{"compound": "HfTi2VN4", "space_group": "P3m1, No. 156", "method": "DFT-r2SCAN", "ΔH_f [eV/atom]": -1.60}
{"compound": "Sc2Al", "space_group": "I4/mmm", "method": "DFT-HSE06", "ΔH_f [eV/atom]": -0.34}
{"compound": "Pb3SnSe4", "space_group": "R-3m, No. 166", "system": "-2% biaxial strain parallel to (0001)", "method": "DFT-HSE06", "remark": "doubtful: the gap is so narrow that the bands may be crossed or inverted", "calculated E_g [eV]": 0.10}
{"compound": "NaAlSe2", "space_group": "C2", "method": "LDA (VWN)", "calculated direct gap E_g,dir [eV]": 2.574}
{"compound": "Mn2SnSe4", "space_group": "Cmmm, No. 65", "method": "r2SCAN+rVV10", "net magnetic moment μ [μ_B/atom]": 0.00}
{"compound": "MoN2", "space_group": "P63/mmc, No. 194", "system": "uniaxial strain ∥ [11-20]: +1.2%", "method": "DFT-HSE06", "calculated direct gap E_g,dir [eV]": 1.537}
{"compound": "hcp Fe", "space_group": "P63/mmc, No. 194", "method": "DFT-HSE06", "cell volume per atom [Å³/atom]": 9.6, "observed": "Fe (Im-3m): volume = 11.84 Å³/atom (diffraction)"}
{"compound": "Sc3Pd2Au", "space_group": "P4/mmm, No. 123", "method": "SG4", "cell volume per atom [Å³/atom]": 18.0}
{"compound": "HgIn2SnI4", "space_group": "C2/m, No. 12", "method": "DFT-PBEsol", "calculated E_g [eV]": 0.72}
{"compound": "FrNa2AsS4", "space_group": "I-42m, No. 121", "system": "+1.5% biaxial strain parallel to (100)", "method": "r2SCANh", "calculated E_g [eV]": 3.17}
{"compound": "trigonal silver dicyanamide (AgC2N3)", "system": "uniaxial strain ∥ [1-100]: +3%", "method": "DFT-r2SCAN", "remark": "without LO-TO splitting", "highest Γ-point phonon frequency [cm⁻¹]": 2388}
{"compound": "GeS", "space_group": "P3m1, No. 156", "method": "optB86b-vdW", "cell volume per atom [Å³/atom]": 23.3, "observed": "GeS (Pnma): volume = 20.48 Å³/atom (diffraction)"}
{"compound": "La4SnPb3O4", "space_group": "I4mm, No. 107", "method": "BEEF-vdW", "ΔH_f [eV/atom]": -2.19}
{"compound": "Bi2STeBr2", "space_group": "P3m1, No. 156", "method": "optPBE-vdW", "lowest Γ-point phonon frequency excluding acoustic modes (imaginary reported as negative) [cm⁻¹]": 16.51}
{"compound": "Sc3In2AlN6", "space_group": "P-3m1, No. 164", "method": "DFT-r2SCAN", "lowest Γ-point phonon frequency excluding acoustic modes (imaginary reported as negative) [cm⁻¹]": 77.99, "lattice thermal conductivity (κ_xx + κ_yy + κ_zz)/3 at room temperature [W/m-K]": 7.896, "lattice contribution to the thermal conductivity normal to the c axis at room temperature [W/m-K]": 8.841, "c-axis component of the lattice thermal conductivity tensor at room temperature [W/m-K]": 6.007, "directionally averaged lattice thermal conductivity at room temperature without isotope scattering [W/m-K]": 7.902}
{"compound": "Mg3SnO", "space_group": "Pm-3m, No. 221", "method": "DFT-PBEsol", "lowest Γ-point phonon frequency excluding acoustic modes (imaginary reported as negative) [cm⁻¹]": 157.2}
{"compound": "Cs2ZnF4", "space_group": "I4/mmm, No. 139", "method": "r2SCAN+D4+SOC", "ΔH_f [eV/atom]": -2.86}
{"compound": "MgRuAgSi", "space_group": "F-43m, No. 216", "method": "DFT-r2SCAN", "N(E) within ~0.2 eV of E_F [states/eV per atom]": 0.465, "average Fermi velocity [10⁵ m/s]": 6.337, "isotropically averaged Drude plasma energy [eV]": 6.151, "orientation-averaged ρλ product [10⁻¹⁶ Ω m²]": 9.302}
{"compound": "TiIr", "space_group": "Cmcm, No. 63", "method": "DFT-HSE06", "N(E) within ~0.2 eV of E_F [states/eV per atom]": 0.406, "structural energy difference relative to the Cmmm form [meV per atom]": 16.23}
{"compound": "Mg2Sc2Au2AgZn", "space_group": "P-4m2, No. 115", "method": "DFT-HSE06", "calculated E_g [eV]": 0.00}
{"compound": "LiZrIrGe", "space_group": "F-43m", "method": "PBEsol on HSE06 bands + SOC", "isotropically averaged electron mobility μ_e at room temperature [cm²/Vs]": 11.06, "direction-averaged hole drift mobility at room temperature [cm²/Vs]": 65.17}
{"compound": "Sr2AsCl", "space_group": "R-3m", "system": "+2% biaxial strain in the (0001) plane", "method": "r2SCANh", "calculated direct gap E_g,dir [eV]": 2.238}
{"compound": "SnPb3O8", "space_group": "Pm", "method": "DFT-PBEsol", "N(E) within ~0.4 eV of E_F [states/eV per atom]": 0.492, "G_H [GPa]": 44.28, "polycrystalline Young's modulus (Hill) [GPa]": 116.9, "highest Γ-point phonon frequency of the simulation cell [cm⁻¹]": 571.8, "energy of mixing ΔE_mix (reference states: PbO2 and SnO2, both in space group Pnma) [meV per atom]": 9.388, "Poisson's ratio (Hill)": 0.320}
{"compound": "Zn2PbO4", "space_group": "Fd-3m, No. 227", "method": "AM05", "lowest Γ-point phonon frequency excluding acoustic modes (imaginary reported as negative) [cm⁻¹]": 92.32}